Calculated properties

Within MACE-MPA-0 (machine-learned potential), C40 TaSi2 [P6222] is found to have a mean atomic volume of 14.5 Å³/atom. In the lab, TaSi2 (P6222) shows a volume of 14.47 Å³/atom (diffraction).

Within r²SCAN, HgS [P63mc] is found to have a mean atomic volume of 26.2 Å³/atom. Measurements on HgS (F-43m) find a volume of 25.05 Å³/atom (diffraction).

Ga2AlAs3 [P3m1] was studied in PET-OMAD-S+D3(BJ) (machine-learned potential), where its mean atomic volume equals 22.1 Å³/atom.

Within GGA-PBE, NaCl-type InTe (uniaxially strained by -1% along [001]) is found to have a mean atomic volume of 30.9 Å³/atom. In experiments on unstrained InTe (Fm-3m), the volume is 29.22 Å³/atom (diffraction).

Within GGA-PBEsol, SnGeSiSe6 [P2] (biaxially strained by -0.8% in the (100) plane) is found to have a mean atomic volume of 35.1 Å³/atom.

Within PET-OMAD-S (machine-learned potential), GaInAsSb [P3m1] is found to have a mean atomic volume of 28.4 Å³/atom.

WMoAl10 [P312] (+0.75% uniaxial strain along [1-100]) was studied in PET-OMat-S (machine-learned potential), where its mean atomic volume equals 15.5 Å³/atom.

Within r²SCAN, damiaoite (PtIn2) is found to have a mean atomic volume of 22.0 Å³/atom. In the lab, it shows a volume of 21.48 Å³/atom (diffraction).

Ta2ZnSn [Pmmm] (biaxially strained by +0.8% in the (001) plane) was studied in PET-OMAD-S (machine-learned potential), where its mean atomic volume equals 17.6 Å³/atom.

Within GGA-PBE, ordered Ga0.5Al0.5N [Pmn21] (at 2 GPa) is found to have a mean atomic volume of 11.3 Å³/atom.

Within r²SCAN, ZnTe [F-43m] (at 3 GPa) is found to have a mean atomic volume of 27.1 Å³/atom. Experiment gives ZnTe (F-43m) at ambient pressure a volume of 28.22 Å³/atom (diffraction).

MnCoS [F-43m] (at 6 GPa) was studied in GGA-PBEsol, where its mean atomic volume equals 12.3 Å³/atom.

Within GGA-PBEsol, B11 TiAg is found to have a mean atomic volume of 16.6 Å³/atom. Measurements on TiAg (P4/mmm) find a volume of 17.17 Å³/atom (diffraction).

WVS4 [P-6m2] was studied in DFT-LDA (remark: doubtful), where its mean atomic volume equals 16.5 Å³/atom.

Within GGA-PBE, FePb2TaO6 [Fm-3m] (uniaxially strained by -3% along [001]) (remark: not the ground state) is found to have a mean atomic volume of 13.1 Å³/atom.

Within PET-MAD-S 1.6 (machine-learned potential), rock-salt NaBr [Fm-3m] is found to have a mean atomic volume of 26.3 Å³/atom. In experiments on it, the volume is 26.64 Å³/atom (diffraction).

Within DFT-LDA, ZrSnS4 [P2/m] (at 2 GPa) is found to have a mean atomic volume of 20.6 Å³/atom.

Within GGA-PBE, CoMoRuAu [F-43m] (at 2 GPa) is found to have a mean atomic volume of 14.7 Å³/atom.

MnSe2O5 [C2/c] was studied in PBE+U, where its mean atomic volume equals 15.2 Å³/atom. Measurements on MnSe2O5 (Pbcn) find a volume of 14.21 Å³/atom (diffraction).

Within GGA-PBEsol, EuHfO2S [P4/mmm] is found to have a mean atomic volume of 16.7 Å³/atom.

ordered Ge1.5Sn1.5N4 [Pm] was studied in PET-OMat-S (machine-learned potential), where its mean atomic volume equals 14.9 Å³/atom.

ScAl3O6 [P-3m1] (at 12 GPa) was studied in PET-MAD-S 1.6 (machine-learned potential), where its mean atomic volume equals 9.2 Å³/atom.

Cd4SSe2Te [Pm] (biaxially strained by -1% in the (001) plane) was studied in r²SCAN, where its mean atomic volume equals 29.2 Å³/atom.

Within PET-OMat-S (machine-learned potential), ordered Hf0.25Zr0.75 [Pmmm] is found to have a mean atomic volume of 23.0 Å³/atom.